Compound; Symmetry; Case; Method; Remark; Result; experimental value
2H-silver; -; +2.4% biaxial strain parallel to (10-10); r²SCAN; doubtful; energy relative to the unstrained cell 9.185 meV/atom; -
tetragonal ordered CaZr0.5Ti0.5O3; P4mm; -; GW (G0W0@PBEsol); -; calculated smallest direct gap 5.076 eV; -
orthorhombic ordered Ge0.3Si0.7; Imm2; +1.5% biaxial strain parallel to (001); Tersoff (force field); -; "energy relative to the unstrained cell 4.208 meV/atom; mean in-plane stress, positive in tension 2.135 GPa"; -
trigonal C1 Hf3 N5 W3; P3m1; -; revTPSS; -; density of states within about 0.4 eV of the Fermi level 0.420 states/eV per atom; -
rhombohedral Au1 F5 Li4; R-3m; at the lattice parameters of Li4AgF5; PBE; -; mean electron effective mass 2.10 electron masses; -
orthorhombic Ge1 O4 Ti1; Cmmm; +1% biaxial strain parallel to (100); rigid-ion Morse (force field); -; "energy relative to the unstrained cell 3.247 meV/atom; mean in-plane stress, positive in tension 5.144 GPa"; -
trigonal Hf2 Se6 Ta1; P-3m1; strained +4.5% in shear between [11-20] and [1-100]; rev-vdW-DF2; -; "mean distance to the nearest neighbour 2.636 Å; shortest distance from Ta to its first shell of neighbours 2.623 Å; longest distance from Ta to its first shell of neighbours 2.652 Å"; -
rhombohedral C2 Ge3 Pb1 Si4; R3m; -2.4% biaxial strain parallel to (0001); rev-vdW-DF2; -; calculated band gap 0.00 eV; -
monoclinic Fe1 K1 Se2; C2/c; -0.75% biaxial strain parallel to (001); LDA; -; net magnetic moment 0.00 μB per atom; -
orthorhombic silicon diselenide; -; -; r2SCAN+D3(BJ); -; hole mass (harmonic mean over directions) 1.301 m_e; -
cubic nickel(II) sulfide; Fm-3m; +1% biaxial strain parallel to (001); r²SCAN; -; "density of states at the Fermi level 0.634 states/eV per atom; mean Fermi velocity 7.056 10⁵ m/s; energy relative to the unstrained cell 2.264 meV/atom; mean in-plane stress, positive in tension 3.002 GPa"; -
orthorhombic ordered WTiSi1.5Ge0.5; Pmm2; +2% biaxial strain parallel to (010); PET-OMat-S (machine-learned potential); -; "energy relative to the unstrained cell 7.850 meV/atom; mean in-plane stress, positive in tension 3.675 GPa"; -
rock-salt copper(I) bromide; -; -; LDA; -; "shear modulus (Hill average) 19.03 GPa; Young's modulus (Hill average) 52.89 GPa; elastic constant C11 110.9 GPa; elastic constant C12 64.13 GPa; elastic constant C44 16.57 GPa; Poisson's ratio (Hill average) 0.390"; -
Hf6CN3; Pm; +0.75% biaxial strain in the (100) plane; PET-OMAD-S (machine-learned potential); -; volume 14.0 Å³ per atom; -
rhombohedral Co6 Zr7; R-3m; -; RPBE; -; volume 16.8 Å³ per atom; -
orthorhombic Hf1 O6 Pb1 Sn1 Sr1; Pmmm; pressurized to 9 GPa; PBE; -; "lattice constant a 4.083 Å; lattice constant b 5.729 Å; lattice constant c 5.739 Å; density 8.509 g/cm³; mean distance to the nearest neighbour 2.193 Å; shortest distance from O to its first shell of neighbours 2.019 Å"; -
orthorhombic ordered PbZr0.5Hf0.5O3; Pmm2; -; PBEsol; -; calculated band gap 2.15 eV; -
orthorhombic O9 Re1 W2; Cmmm; -; PET-OMat-S (machine-learned potential); -; "shear modulus (Hill average) 109.4 GPa; Young's modulus (Hill average) 270.7 GPa; Poisson's ratio (Hill average) 0.237; longitudinal speed of sound in a polycrystal 7.131 km/s; transverse speed of sound in a polycrystal 4.186 km/s; elastic Debye temperature 554.5 K"; -
hexagonal ordered In0.5Ga0.5S0.5Se0.5; P-6m2; uniaxial [1-100] strain of -3%; HSE06@PBE; -; calculated band gap 1.50 eV; -
trigonal Ge1 Mg1 N1 P1; P3m1; uniaxial [11-20] strain of +2%; PBEsol; -; mean electron effective mass 0.29 electron masses; -
ordered Hf0.5Ti0.5AsBr; -; sheet, in-plane strain: +2%, biaxial; LDA; -; calculated band gap 1.37 eV; -
trigonal Co2 Fe3 Ni1; P-3m1; -; optB86b-vdW; doubtful: it includes the strain energy of another functional's geometry; formation energy 0.02 eV per atom; -
monoclinic La2 Ni1 O6 Ru1; P21/c; -; PBE+U; -; volume 12.6 Å³ per atom; volume = 12.28 Å³/atom (diffraction)
Ni3Ga; Pm-3m; -; PBEsol; -; net magnetic moment 0.19 μB per atom; "Ni3Ga (Pm-3m): saturation moment per atom = 0.122 μB (doped with 1 at.% Fe; printed per Fe atom, magnetization)"
Ba2LaNbO6; C2/m; -0.8% biaxial strain in the (010) plane; SevenNet-0 (machine-learned potential); -; "energy relative to the unstrained cell 1.363 meV/atom; mean in-plane stress, positive in tension -1.674 GPa"; -
cubic ordered Rb4Sn0.5Ge0.5S4; F-43m; -; PBEsol; -; "lattice constant a 13.24 Å; density 3.235 g/cm³; mean distance to the nearest neighbour 2.753 Å; shortest distance from Sn to its first shell of neighbours 2.405 Å; longest distance from Sn to its first shell of neighbours 2.405 Å"; -
hexagonal C2 In1 Ta1; P63mc; -; PET-OMAD-S (machine-learned potential); -; lowest optical phonon at the zone centre (negative if imaginary) 47.51 cm⁻¹; -
rhombohedral Na1 Nb1 S3; R3c; -; PBEsol; without LO-TO splitting; highest zone-center phonon frequency 459 cm⁻¹; -
zinc-blende aluminum arsenide; F-43m; strained +1.5% in shear between [001] and [110]; mBJ; doubtful; mean electron effective mass 0.36 electron masses; unstrained AlAs (F-43m): electron mass = 0.71 m_e (density-of-states, X minimum)
rhombohedral ordered In0.4Ga0.4Al0.2P; R3m; -; RPBE; -; mean electron effective mass 0.13 electron masses; -
Pd; Fm-3m; -; PBEsol; -; "elastic constant C44 77.51 GPa; Poisson's ratio (Hill average) 0.379; longitudinal speed of sound in a polycrystal 4.774 km/s; transverse speed of sound in a polycrystal 2.106 km/s; elastic Debye temperature 290.1 K"; C44 = 71.7 GPa (single crystal), Poisson's ratio = 0.39 (fcc), longitudinal speed of sound = 4540 m/s (fcc, 293 K), transverse speed of sound = 1932 m/s (polycrystal, 293 K), Debye temperature = 274 K (compiled low-temperature limit)
monoclinic Cr2 Mn2 O8 Sr1; C2/m; -; PBE+U; -; largest spin moment on one atom 3.240 μB; -